Calculated properties

At the DFT-PBEsol level, MgSiN2 (space group P3m1) shows a calculated band-gap energy of 1.53 eV. When MgSiN2 (wurtzite-type superstructure, orthorhombic, Pna21) is measured, the band gap is 5.6 eV (powder, X-ray absorption and emission spectroscopy). At the WC level, cubic CsK3Cl4 (space group Pm-3m) (ε_biax = -0.8% in the (001) plane) shows a calculated band-gap energy of 4.61 eV. At the DFT-PBEsol level, orthorhombic GaVS4 (space group Cmmm) (at a pressure of 10 GPa) shows a calculated band-gap energy of 0.00 eV. At the DFT-PBEsol level, ZrSi2-type hafnium digermanide (shear strain of +4.5% between the [010] and [001] directions) shows a calculated band-gap energy of 0.00 eV. Measurements on unstrained HfGe2 (Cmcm) find a band gap of 0 eV (a metal, no gap).